| crystal | space group | system | functional | remark | result | measured |
|---|---|---|---|---|---|---|
| Pb2TiSiO6 | Fm-3m | - | MACE-MPA-0 (machine-learned potential) | - | bulk modulus 187 GPa | - |
| Fe₂Co₃Ni₃ | P4mm, tetragonal | - | DFT-PBE | - | calculated band gap 0.00 eV | - |
| Pb₂SnHfO₆ | R3m, rhombohedral | - | SCAN | doubtful: it includes the strain energy of another functional's geometry | energy relative to the P4/mmm structure -40.62 meV/atom | - |
| NbWMo2 | Pm | -1% biaxial strain in the (001) plane | DFT-PBEsol | - | longest distance from Mo to its first shell of neighbours 2.787 Å; strain normal to the (001) plane 1.052 % | - |
| CdI2-type HfSe₂ | - | - | GW (G₀W₀@PBE) | - | calculated smallest direct gap 2.164 eV | smallest direct gap = 2.02 eV (1T, reflectivity) |
| BaCl2 | Pnma | -1.5% biaxial strain in the (100) plane | DFT-HSE06 | - | calculated band gap 6.16 eV | - |
| W2RhCoAl4 | R-3m | at 12 GPa | DFT-PBE | - | density of states within about 0.2 eV of the Fermi level 1.129 states/eV per atom; spin polarisation near the Fermi level -52.92 %; largest spin moment on one atom 0.874 μB | - |
| Ca₂ZrTiO₆ | P4/mmm, tetragonal | - | rigid-ion Morse (force field) | - | elastic constant C44 81.18 GPa | - |
| In₄GaP₄As | Imm2, orthorhombic | - | MACE-MPA-0 (machine-learned potential) | - | elastic Debye temperature 277.5 K | - |
| CuScHfTiO₆ | R3, rhombohedral | - | DFT-PBE | - | volume 11.8 Å³/atom | - |
| Pb₂ZrRuO₆ | Pmm2, orthorhombic | - | SevenNet-l3i5 (machine-learned potential) | - | lowest optical phonon at the zone centre (negative if imaginary) -40.01 cm⁻¹ | - |
| GeHf₂N₄ | Pm, monoclinic | - | DFT-PBE | doubtful | hole mass (harmonic mean over directions) 2.033 m_e | - |
| Ge₃Si₂C₃ | P3m1, trigonal | - | rev-vdW-DF2 | doubtful: it includes the strain energy of another functional's geometry | formation energy 0.43 eV/atom | - |
| NiCuAl₂ | Cm, monoclinic | in the AgCuAl₂ lattice | LAK | - | density of states within about 0.2 eV of the Fermi level 0.279 states/eV per atom; mean Fermi velocity 7.326 10⁵ m/s | - |
| AgHF₂ | R-3m, rhombohedral | - | RPBE | - | shear modulus (Hill average) 2.58 GPa; Young's modulus (Hill average) 7.52 GPa; elastic constant C11 33.39 GPa; elastic constant C12 26.14 GPa; elastic constant C13 24.36 GPa | - |
| CsCl-type IrGa | - | - | PW91 | doubtful: differences from other cells or methods may come from unequal k-meshes, smearings or other settings | shear modulus (Hill average) 62.87 GPa; Young's modulus (Hill average) 172.4 GPa; elastic constant C11 300.1 GPa; elastic constant C12 183.9 GPa; elastic constant C44 66.29 GPa; Poisson's ratio (Hill average) 0.371 | - |